Simulation summary

Compound  Symmetry  System  Theory  Remark  Result  expt.
Si₃As₄  P-43m  -  LDA  -  V/N 20.7 A^3/atom  -
1T-NbSe₂  -  -  rVV10  -  V/N 22.7 A^3/atom  NbSe2 (P-6m2): volume 22.24 Å³/atom (diffraction)
Al₃PAs₂  P3m1  at p = 4 GPa  GFN1-xTB (tight binding)  -  V/N 20.4 A^3/atom  -
MoSeTe  -  two-dimensional crystal  HSE06@PBE  -  calculated band gap 1.87 eV  -
MoW3S6Se2  Cm  +0.8% uniaxial strain along [001]  PET-OMAD-S+D3(BJ) (machine-learned potential)  -  strain-induced change in total energy 0.725 meV/atom; uniaxial stress (+ tensile, − compressive) 1.727 GPa  -
PdMnSi  P-62m  at the lattice parameters of NbMnSi  GGA-PBEsol  -  net magnetization 0.93 μB/atom  -
CrSO₆  I4/mmm  at p = 7.5 GPa  GGA-PBEsol  -  V/N 9.7 A^3/atom  -
Co2Ni2Cu4Al7  P3m1  -3.6% biaxial strain in the (0001) plane  GGA-PBE  -  perpendicular strain ε⊥ along the (0001) normal 2.251 %  -
CuO  P4₂/mmc  -  PET-OMAD-S (machine-learned potential)  -  V/N 10.7 A^3/atom  CuO (C2/c): volume 9.85 Å³/atom (diffraction)
Hg2SSe  R-3m  -  MACE-MPA-0 (machine-learned potential)  doubtful: it includes the strain energy of another functional's geometry  E_form -0.01 eV atom⁻¹  -
Sn₂ZnS₂Se  P3m1  -  GW (G0W0 from PBE)  -  calculated band gap 2.17 eV  -
Ruddlesden-Popper Sr₂ZrO₄  I4/mmm  at p = 4 GPa  GGA-PBE  -  calculated direct band gap 3.355 eV  -
TaNbRh₆  P4/mmm  -  PET-OMat-S (machine-learned potential)  -  E_form -0.56 eV atom⁻¹  -
cubic BaTiO₃  Pm-3m  -4.5% equibiaxial strain in (110)  GGA-PBE  -  strain-induced change in total energy 67.58 meV/atom; average in-plane normal stress (+ tensile, − compressive) -19.87 GPa  -
GeMnO₃  R-3  -  LDA+U  -  largest atomic spin magnetic moment 3.019 μ_B  GeMnO3 (orthorhombic, Pbca): ordered moment 4.37 μB (for Mn, 1.1 K, Mn I site)
AlGa₃P₄  P-43m  -1.2% equibiaxial strain in (001)  GGA-PBE  -  V/N 20.9 A^3/atom  -
ZrHfS₄  R-3m  at the lattice parameters of ZrTiS₄  LAK  doubtful: the gap is so narrow that the bands may be crossed or inverted  calculated direct band gap 0.337 eV  -
CdHgSe₂  P-4m2  -3% equibiaxial strain in (001)  GGA-PBE  -  lowest zone-center optical phonon frequency (negative if imaginary) 22.35 cm^-1  -
Bi2MnAlO6  P4/mmm  -  LDA  -  ρ_calc 9.357 g/cm3; mean nearest-neighbour (NN) spacing 2.028 Å; cell parameter a 3.757 Å; lattice parameter c 7.493 Å; mean bond length between the Bi site and its 12 nearest neighbours 2.654 Å  -
KLiTe  P4/nmm  +3% equibiaxial strain in (001)  r²SCAN+D3(BJ)  -  V/N 30.2 A^3/atom  unstrained KLiTe (P4/nmm): volume 30.12 Å³/atom (diffraction)
chalcopyrite AgInSe₂  -  -  LDA+U  -  calculated band gap 0.00 eV  band gap 1.18 eV
Ga2NP  P3m1  +1.2% uniaxial strain along [0001]  GGA-PBEsol  -  lowest zone-center optical phonon frequency (negative if imaginary) 91.38 cm^-1  -
Pb₆SnS₇  R-3m  at p = 4.5 GPa  HSE  -  calculated direct band gap 0.464 eV  -
AlIn5NAs5  Pm  -  r²SCAN  -  E_form -0.26 eV atom⁻¹  -